DFT results

1. YIn2O2 (R-3m): r2SCAN theoretical density 5.77 g/cc, atomization energy per atom 5.06 eV atom⁻¹, electronic density of states at the Fermi level N(EF) 0.163 per eV per atom
2. Ta4ScC4 (#87), (110) surface: r2SCAN specific surface energy 2.5 J m-2
3. FeMnTi2 (#225), (331) surface: r2SCAN specific surface energy 2.1 J m-2
4. Sn4Fe (#123): r2SCAN largest site-resolved magnetic moment 2.73 Bohr magnetons, volume magnetization μ0M 0.00 T, Fermi-level spin polarization magnitude 0.00 %, magnetic energy difference ΔE = E_other − EFM (lowest-energy other order) -121 meV per magnetic atom
5. CaMg(CO3)2 (calcium magnesium dicarbonate) (#118): PBEsol ΔSCF, scaled to measurement predicted lowest Ce³⁺ 4f → 5d excitation energy 3.28 eV
6. GaInZn2O5 (#160): r2SCANh magnetization M 0.0 μ_B/atom
7. Bi2CdGeS6 (Pmn21), (010) surface: r2SCAN+rVV10 ionization potential (IP) 6.3 eV
8. Cu3AgI4 (#160): r2SCAN magnetization M 0.0 μ_B/atom
9. KTi2CO2 (P63/mmc): r2SCAN bulk modulus K 162 GPa
10. Bi2Cs4O5 (#2): r2SCAN+rVV10 G-modulus 11 GPa, elastic modulus (E) 29 GPa
11. Ga2Mg3Te4O18 (#150), (01-11) surface: r2SCAN (remark: may be polar) specific surface energy 1.2 J m-2
12. Zn4TeO7 (#216): r2SCAN theoretical density 5.31 g/cc, decomposition energy (negative if stable) 123 meV/atom, atomization energy per atom 3.71 eV atom⁻¹